Benchmark for ScOsGe (P-62m)

Lattice constant a: calculated: r2SCAN 6.968 Å | measured: 6.928 Å
Lattice constant c: calculated: r2SCAN 3.437 Å | measured: 3.467 Å